Calculated properties

[PBEsol] C2NbSi2Sn (No. 156): mean density of states in a window of roughly ±0.2 eV centred on EF = 0.683 states/eV per atom
[LDA] AlI2Ir3Pb2 (No. 44): mean density of states in a window of roughly ±0.2 eV centred on EF = 0.511 states/eV per atom
[WC] AlGeLi (No. 216): mean density of states in a window of roughly ±0.2 eV centred on EF = 0.029 states/eV per atom
[PBEsol] AlGaNi2 (No. 225): mean density of states in a window of roughly ±0.2 eV centred on EF = 0.420 states/eV per atom, avg. Fermi velocity vF = 7.224 10⁵ m/s, modulus of rigidity (Hill average) = 61.45 GPa, Young's modulus (Voigt–Reuss–Hill average) = 165.2 GPa, elastic stiffness constant C11 = 206.9 GPa, elastic stiffness constant C12 = 161.0 GPa
[LAK] cubic perovskite AgO3Ta: mean density of states in a window of roughly ±0.2 eV centred on EF = 1.198 states/eV per atom
[optB88-vdW] W2O5 (Cmmm), +1% biaxial strain in the (001) plane, other dimensions held: mean density of states in a window of roughly ±0.2 eV centred on EF = 0.272 states/eV per atom, strain energy Es = 4.159 meV atom⁻¹, mean biaxial stress (tension positive) = 4.857 GPa
[PBE] B2 CoAl (Pm-3m), at 9 GPa: mean density of states in a window of roughly ±0.2 eV centred on EF = 0.389 states/eV per atom, avg. Fermi velocity vF = 2.953 10⁵ m/s
[PBE] CNNbZr (No. 123): mean density of states in a window of roughly ±0.2 eV centred on EF = 0.369 states/eV per atom, avg. Fermi velocity vF = 7.712 10⁵ m/s
[PBE+D3(BJ)] AlGaSe2Te (R3m), on the lattice of ScGaSe2Te: mean density of states in a window of roughly ±0.2 eV centred on EF = 0.295 states/eV per atom
[PBE] Al4Cu2Ni3Pt (No. 156), +1% biaxial strain parallel to (10-10): mean density of states in a window of roughly ±0.2 eV centred on EF = 0.521 states/eV per atom
[RPBE] CoMoRuTi3 (No. 99), -0.5% biaxial strain parallel to (001): mean density of states in a window of roughly ±0.2 eV centred on EF = 0.749 states/eV per atom, spin polarisation near the Fermi level = -4.40 %, maximum local spin moment = 0.591 μB
[r2SCAN+D3(BJ)] S4TaZr (No. 10): mean density of states in a window of roughly ±0.2 eV centred on EF = 0.350 states/eV per atom
[PBE] PtCu3Sn4 (P2/m), +1% biaxial strain in the (010) plane: mean density of states in a window of roughly ±0.2 eV centred on EF = 0.366 states/eV per atom, strain energy Es = 1.170 meV atom⁻¹, mean biaxial stress (tension positive) = 0.951 GPa
[PBE] Ta3CN2 (Amm2), -1.5% biaxial strain in the (001) plane: mean density of states in a window of roughly ±0.2 eV centred on EF = 0.216 states/eV per atom, strain energy Es = 10.30 meV atom⁻¹, mean biaxial stress (tension positive) = -9.443 GPa
[rSCAN] MnTe (No. 194), P = 6 GPa (remark: doubtful): mean density of states in a window of roughly ±0.2 eV centred on EF = 0.223 states/eV per atom
[PBEsol] PdNiSi2 (Pmn21), +2% uniaxial strain along [001]: mean density of states in a window of roughly ±0.2 eV centred on EF = 0.262 states/eV per atom
[LAK] CN3Ti4 (No. 12): mean density of states in a window of roughly ±0.2 eV centred on EF = 0.350 states/eV per atom
[PBE] B20 NiSi, +2% biaxial strain parallel to (001): mean density of states in a window of roughly ±0.2 eV centred on EF = 0.340 states/eV per atom, strain energy Es = 3.247 meV atom⁻¹, mean biaxial stress (tension positive) = 2.157 GPa
[PBE] MoW3 (No. 10), -2.4% biaxial strain parallel to (100): mean density of states in a window of roughly ±0.2 eV centred on EF = 0.494 states/eV per atom, avg. Fermi velocity vF = 7.347 10⁵ m/s, strain energy Es = 31.20 meV atom⁻¹, mean biaxial stress (tension positive) = -13.35 GPa
[rev-vdW-DF2] tetragonal FeTe (P4/nmm): mean density of states in a window of roughly ±0.2 eV centred on EF = 0.710 states/eV per atom, avg. Fermi velocity vF = 2.898 10⁵ m/s, spin polarisation near the Fermi level = 14.42 %, maximum local spin moment = 1.972 μB; vs experimental value: ordered moment 2 μB (for Fe, approximate value, slight excess Fe, neutron diffraction)
[PBE] AsGaInN (No. 160), uniaxially strained by +2% along [0001]: mean density of states in a window of roughly ±0.2 eV centred on EF = 0.123 states/eV per atom, strain energy Es = 3.329 meV atom⁻¹, tension-positive uniaxial stress = 2.694 GPa
[PBEsol] N3TiVZr (No. 156), uniaxially strained by -0.8% along [1-100]: mean density of states in a window of roughly ±0.2 eV centred on EF = 0.489 states/eV per atom, strain energy Es = 0.788 meV atom⁻¹, tension-positive uniaxial stress = -3.135 GPa
[r2SCAN+rVV10] Ba2FeO6W double perovskite (No. 225): mean density of states in a window of roughly ±0.2 eV centred on EF = 0.208 states/eV per atom, spin polarisation near the Fermi level = -100 %, maximum local spin moment = 3.816 μB; vs experimental value: Ba2FeO6W (I4/m): ordered moment 3.49 μB (for Fe, 10 K, neutron powder diffraction)
[LDA] AgCu2Ni (No. 3), +4.5% biaxial strain parallel to (001): mean density of states in a window of roughly ±0.2 eV centred on EF = 0.523 states/eV per atom, strain energy Es = 41.36 meV atom⁻¹, mean biaxial stress (tension positive) = 10.71 GPa
[LAK] GeSn5 (No. 156), -4.5% [0001] uniaxial strain, lateral dimensions fixed: mean density of states in a window of roughly ±0.2 eV centred on EF = 0.055 states/eV per atom
[PBEsol] AuBr (No. 225): mean density of states in a window of roughly ±0.2 eV centred on EF = 0.438 states/eV per atom, avg. Fermi velocity vF = 5.090 10⁵ m/s
[r²SCAN] Ta3W2 (No. 69), with the lattice vectors of W2Mo3: mean density of states in a window of roughly ±0.2 eV centred on EF = 0.732 states/eV per atom
[PBE] BaClHfSi (No. 160): mean density of states in a window of roughly ±0.2 eV centred on EF = 0.537 states/eV per atom, avg. Fermi velocity vF = 3.974 10⁵ m/s
[PBEsol] PtNiSi2 (Pmn21), on the lattice of PtPdSi2: mean density of states in a window of roughly ±0.2 eV centred on EF = 0.327 states/eV per atom
[PBE] C2SiV (No. 186), with the lattice vectors of TaSiC2: mean density of states in a window of roughly ±0.2 eV centred on EF = 0.594 states/eV per atom
[LDA] Sb2Se (No. 129): mean density of states in a window of roughly ±0.2 eV centred on EF = 0.442 states/eV per atom
[rev-vdW-DF2] C2HfSi (No. 187): mean density of states in a window of roughly ±0.2 eV centred on EF = 0.187 states/eV per atom, avg. Fermi velocity vF = 4.742 10⁵ m/s